Calculated properties

crystal, space group, case, method, remark, result, experiment
Nb2MnC2, P-3m1, -, r2SCAN, -, largest site-resolved magnetic moment 2.80 μB; saturation magnetization 0.54 T; absolute spin polarisation at the Fermi level 9 %; energy of the lowest non-ferromagnetic order relative to the ferromagnetic state 25 meV per magnetic atom, -
FrNdHgPoTe2, Cmcm, -, r2SCAN+rVV10, -, G-modulus 10.5 GPa; E-modulus 26.8 GPa, -
Co2RhSi, F-43m, -, r2SCAN, -, G-modulus 69 GPa; E-modulus 188 GPa, -
Co5Al4, I4/mmm, -, r2SCAN, the magnetic order is undecided, magnetization M 0.32 μB/atom, -
CuB2O4, R-3, -, r2SCAN+U, -, average volume per atom 8.3 Å^3/atom, CuB2O4 (I-42d): volume 8.82 Å³/atom (diffraction)
α-Al2O3, R-3c, (0001) surface, r2SCAN, -, surface energy σ 1.88 J m⁻², "Al2O3 (R-3c): mean surface energy 1 J/m² (from equilibrium with liquid nickel, sessile drop)"
YZrAsS5, P2_12_12_1, -, r2SCAN+rVV10, -, enthalpy of formation -1.47 eV/atom, -
LaAl3Te6, C2/c, -, r2SCAN+rVV10, -, magnetization M 0.00 μB/atom, -
NaAlGe2Se2, R3m, -, r2SCAN+rVV10, -, K_0 35 GPa, -
Zr3V5Bi, Ama2, -, r2SCAN, -, G-modulus 46 GPa; E-modulus 121 GPa, -
Ba4Mn2TaSbO11F, Cmc2_1, -, r2SCAN, -, magnetization M 0.00 μB/atom, -
Heusler Pd2TiSn, Fm-3m, -, r2SCAN, -, density ρ 9.53 g/cc; formation energy ΔE_cp relative to the most competing phases 25 meV/atom; cohesive energy 4.64 eV/atom; total DOS at the Fermi energy 0.57 per eV per atom, -